DFT results

rhombohedral LaCuSeTe (R-3m, rhombohedral) was studied in PBEsol (remark: without LO-TO splitting), where its maximum zone-center phonon frequency (no LO-TO splitting) equals 187 1/cm.
Within HSE06, rhombohedral Sr3Zn3BiAs2H3 (R3, rhombohedral) (P = 2.5 GPa) (remark: without LO-TO splitting) is found to have a maximum zone-center phonon frequency (no LO-TO splitting) of 1257 1/cm.
Within r2SCAN, rhombohedral SnHg2Zn2Te5 (R3m, rhombohedral) is found to have a cell volume per atom of 34.2 Å3/atom.
Within r2SCAN, monoclinic La4AlGa3 (Cm, monoclinic) is found to have an average DOS within approximately ±0.2 eV of the Fermi level of 0.780 states/eV per atom.
Within r2SCAN+rVV10, orthorhombic CoCuPd8 (Cmmm, orthorhombic) is found to have a cell volume per atom of 14.1 Å3/atom.
Within r2SCAN, tetragonal Zn5Ag (P4/mmm, tetragonal) (keeping the Au5Ag lattice) is found to have an average DOS within approximately ±0.2 eV of the Fermi level of 0.328 states/eV per atom, a direction-averaged ω_p of 9.739 eV, an ab-plane unscreened plasma frequency of 10.04 eV, an intraband plasma frequency ω_p (E ∥ c) of 9.112 eV, a ρ_0λ averaged over transport directions of 7.557 10⁻¹⁶ Ω m² and a ρ_0λ within the basal plane of 7.102 10⁻¹⁶ Ω m².
tetragonal V6RuMo (P4/mmm, tetragonal) was studied in PBEsol, where its average DOS within approximately ±0.2 eV of the Fermi level equals 0.946 states/eV per atom, its G_H equals 73.02 GPa, its Hill Young's modulus E_H equals 198.2 GPa, its stiffness matrix element C11 equals 321.5 GPa, its stiffness matrix element C12 equals 217.8 GPa and its stiffness matrix element C13 equals 154.6 GPa.
rocksalt InN (Fm-3m, cubic) ((110) biaxial strain, ε_∥ = -2.4%, ε_⊥ = 0) was studied in optB88-vdW, where its lowest q = 0 optical phonon frequency ν_opt (minus sign if imaginary) equals 270.2 1/cm.
CrTiSiC3 (P3m1) was studied in HSE06, where its total magnetic moment per atom equals 0.33 μB/atom.
Zn3In (P63/mmc) was studied in r2SCAN+SOC, where its average DOS within approximately ±0.2 eV of the Fermi level equals 0.325 states/eV per atom.
tetragonal CsRbCaCl4 (I4mm, tetragonal) (under biaxial strain of -2.4% in the (001) plane) was studied in r2SCAN, where its cell volume per atom equals 33.4 Å3/atom.
Within EAM (force field), cubic TiMo7 (Im-3m, cubic) is found to have a cell volume per atom of 15.8 Å3/atom.
trigonal B2Al4P5As (P3m1, trigonal) ((0001) biaxial strain, ε_∥ = +1.5%, ε_⊥ = 0) was studied in PBEsol, where its strain energy per atom equals 5.150 meV per atom and its average in-plane stress (σ_xx + σ_yy)/2 (tensile > 0) equals 2.998 GPa.
Within r2SCAN, trigonal CsPbBiBr6 (P312, trigonal) (keeping the CsPbBiCl6 lattice) is found to have a lowest q = 0 optical phonon frequency ν_opt (minus sign if imaginary) of -26.52 1/cm, an average electronic part of the relative permittivity of 3.644, an isotropically averaged refractive index n(λ → ∞) of 1.909 and a refractive index difference n_e − n_o of -0.129.
tetragonal Pt2CoAl3 (P4/mmm, tetragonal) (-0.75% strain applied along the [110] axis) was studied in r2SCAN (remark: without LO-TO splitting), where its maximum zone-center phonon frequency (no LO-TO splitting) equals 360 1/cm.
Within HSE06, tetragonal SrNbNO2 (P4mm, tetragonal) is found to have a cell volume per atom of 14.1 Å3/atom.
Within BEEF-vdW, orthorhombic LiO2Cl (Cmcm, orthorhombic) is found to have a cell volume per atom of 15.7 Å3/atom. In experiments on LiO2Cl (P42/ncm), the volume is 14.35 Å³/atom (293 K, diffraction).
BaLaPd2As2 (P-3m1) was studied in PET-OMat-S (machine-learned potential), where its cell volume per atom equals 24.8 Å3/atom.
kesterite Cu2ZnSnS4 (-4.5% strain along [001], no Poisson relaxation) was studied in GLLB-SC, where its theoretical VBM–CBM gap equals 1.25 eV.
tetragonal AuAlS2 (I-42d, tetragonal) was studied in PET-OMAD-S (machine-learned potential), where its cell volume per atom equals 20.5 Å3/atom.
Within HSE12+SOC, trigonal NiAuAl2 (P3m1, trigonal) is found to have an average DOS within approximately ±0.2 eV of the Fermi level of 0.289 states/eV per atom and an avg. Fermi velocity v_F of 9.130 10⁵ m/s.
Within PBEsol, tetragonal Rb2MgCl4 (I4/mmm, tetragonal) is found to have an average electronic part of the relative permittivity of 2.658, an isotropically averaged refractive index n(λ → ∞) of 1.630 and a refractive index difference n_e − n_o of -0.013.
Within PBEsol, tetragonal Na2CdGeSe4 (I-42m, tetragonal) is found to have a lattice constant a of 7.516 angstrom, a c-axis lattice parameter of 6.670 angstrom, a density of 4.821 g/cm³, an average nearest-neighbor distance of 2.604 angstrom and an average distance d_avg from Se to the 2 nearest atoms of 2.530 angstrom.
tetragonal TaNi3Al2 (P4/mmm, tetragonal) (keeping the TaIr3Al2 lattice) was studied in r2SCAN, where its phonon resistivity ρ_ph perpendicular to c at T = 300 K equals 25.76 μΩ-cm, its phonon-limited resistivity along the c axis at 300 K equals 31.66 μΩ-cm, its electron-phonon coupling constant λ equals 0.956 and its electron MFP at 300 K equals 4.027 nm.